Simulation summary

PET-MAD-S 1.6+D3(BJ) (machine-learned potential) predicts that ordered Ga<sub>0.625</sub>Al<sub>0.375</sub>Se (P3m1) has a formation energy from the elements of -0.74 eV per atom.

In the lab, Sr2ZnMoO6 (I4/m) shows a band gap of 2.7 eV (powder, diffuse reflectance). HSE06@PBE gives Sr2ZnMoO6 (Fm-3m) a computed energy band gap of 4.02 eV.

PET-OMat-S (machine-learned potential) gives Sn<sub>2</sub>SiGe<sub>3</sub> (Imm2) (biaxially strained by -0.5% in the (001) plane) a V/N of 27.1 Å³ per atom.

HSE06@PBE gives CaGa2P2 (P63/mmc) (+2.4% biaxial strain in the (0001) plane) (remark: doubtful: the step to a band edge, which was taken from another method's bands, may not hold here) a computed lowest direct bandgap of 0.770 eV.